Benchmark for C10H4Fe2O7S (P-1)

### Volume
| source | value | notes |
|---|---|---|
| r2SCAN+rVV10 | 12.69 Å³/atom | calculated |
| experiment | 14.11 Å³/atom | 298 K, diffraction |
| experiment | 14.08 Å³/atom | 298 K, diffraction |